orthorhombic RuFeP₂ in Pmc2₁, no. 26 by SevenNet-0 (machine-learned potential) (remark: doubtful: it relaxed to a cell whose proportions differ from the given one's by over 8%) → volume 12.5 Å³/atom
tetragonal BaLaO₂I in I4mm, no. 107 by DFT (PBEsol) → volume 24.9 Å³/atom
rhombohedral PtAuMg₂ in R3̄m, no. 166 by MACE-MPA-0 (machine-learned potential) → volume 17.6 Å³/atom
monoclinic TiNb₂Mo₄Al in C2/m, no. 12 by hybrid DFT (HSE06) → volume 15.9 Å³/atom
TiCo3 in P63/mmc by PET-OMat-S (machine-learned potential) → volume 11.5 Å³/atom; vs observed: TiCo3 (Pm-3m): volume 11.38 Å³/atom (diffraction)
tetragonal Cs₃KTe₂Cl₈I₄ in P4̄m2, no. 115 by DFT (PBEsol) → volume 35.3 Å³/atom
monoclinic Cu₂HgGeTeS₃ in Cm, no. 8 by DFT (PBEsol) → volume 21.5 Å³/atom
monoclinic ScPtAg in P2₁/m, no. 11 by PET-MAD-S 1.6 (machine-learned potential) (remark: doubtful: it relaxed to a cell whose proportions differ from the given one's by over 8%) → volume 17.7 Å³/atom
triclinic Fe₅Co in P1̄, no. 2 by MEAM (force field) → volume 11.7 Å³/atom
tetragonal YScSi in I4/mmm, no. 139 by SevenNet-l3i5 (machine-learned potential) → volume 22.9 Å³/atom
monoclinic Hg₂Zn₇CdS₄Se₆ in Cm, no. 8 by PET-OMAD-S (machine-learned potential) → volume 22.8 Å³/atom
trigonal PdPt₂F₉ in P321, no. 150 by DFT (PBEsol) → volume 14.8 Å³/atom